Computed values

Be(OH)F [Pna2₁, No. 33] (gap: G0W0) was studied in the Bethe-Salpeter equation (on r2SCAN's bands), where its E_b^BSE (lowest singlet exciton) equals 1.564 eV, its E(first bright exciton) − E(S_1) equals 13 meV, its energy of the first non-dark singlet exciton relative to the lowest singlet equals 13 meV, its total oscillator strength per unit volume of the lowest-energy bright exciton equals 2.45 per nm³, its lowest bright exciton oscillator strength for optimally polarised light equals 7.3 per nm³ and its ΔE_ST equals 376.0 meV. Fr₂NaSbI₆ [I4/m, No. 87] was studied in r2SCAN+rVV10, where its atomic volume equals 44.6 Å^3/atom. ThNBr [P4/nmm] (temperature: 300) was studied in DFT (PBEsol), where its lattice thermal conductivity along the most conductive direction at 300 K from the Boltzmann transport equation with PBEsol equals 9.96 W/m-K, its smallest eigenvalue of the κ_lat tensor at T = 300 K (PBEsol) equals 1.25 W/m-K, its PBEsol lattice thermal conductivity anisotropy κ_max/κ_min at 300 K equals 8.0, its average κ_L at 300 K without isotope scattering (PBEsol, phonon BTE) equals 7.10 W/m-K, its mean relative phonon linewidth at 300 K (BTE, PBEsol) equals 1.0 % and its mean free path at which the normalised cumulative κ_ph reaches 0.5 at 300 K in PBEsol BTE calculations equals 20.3 nm. Within r2SCAN+rVV10, LiSc(SO₄)₂ [R3, No. 146] is found to have a ΔH_f of -2.16 eV per atom. Within r2SCAN meta-GGA, Ni₂Po₂I [R3̄m, No. 166] is found to have a magnetization M of 0.00 Bohr magnetons per atom. PrPd4Ag5 [P4/mmm] was studied in r2SCAN meta-GGA, where its rigidity modulus equals 39 GPa and its elastic modulus equals 106 GPa. Within r2SCAN meta-GGA, ThIr2 [I-42d] is found to have an atomic volume of 18.9 Å^3/atom. Measurements on ThIr2 (Fd-3m) find a volume of 18.73 Å³/atom (diffraction). Within r2SCAN+D4, scandium thiophosphate [P4/nbm, No. 125] is found to have a total (electronic + ionic) dielectric constant of 12.8. Ir₂Pt₃Al₂P [P4̄2m, No. 111] was studied in r2SCAN meta-GGA, where its ΔH_f equals -0.58 eV per atom. Within r2SCAN meta-GGA, monoclinic strontium aluminate is found to have a ΔH_f of -3.32 eV per atom. Experiment gives it a formation enthalpy of -2325 kJ/mol (298 K, Barin's thermochemical tables). sodium peroxide [P6̄2m, No. 189] was studied in r2SCAN meta-GGA, where its electronic contribution to the dielectric constant equals 2.36, its lowest optical phonon frequency equals 163 cm-1, its wavenumber of the highest vibrational mode at the Brillouin zone center with TO–LO splitting equals 861 cm-1 and its vibrational frequency of sodium moving in phase with its own copies equals 233 cm-1. Within r2SCAN+rVV10, Mg₂SbI [R3̄m, No. 166] is found to have an electron effective mass of 0.48 m₀. Within r2SCAN, for the best-conducting or the mean polarisation, NaBa2Au3 [P-3m1] is found to have a lowest plasmon excitation energy (polarization-averaged or polarized along the best-conducting direction) of 6.62 eV. Within r2SCAN meta-GGA, Y2Au [Pnma] is found to have a magnetization M of 0.00 Bohr magnetons per atom. 3R-copper gallium oxide (gap: HSE06) was studied in the Bethe-Salpeter equation (on r2SCAN's bands), where its E_b^BSE (lowest singlet exciton) equals 0.272 eV, its energy of the first non-dark singlet exciton relative to the lowest singlet equals 235 meV and its ΔE_ST equals 110.3 meV. NbO₂(OCN) [Cm, No. 8] was studied in rev-vdW-DF2, where its volumetric mass density equals 2.99 g/cc and its formation energy with respect to competing phases equals 208 meV atom⁻¹.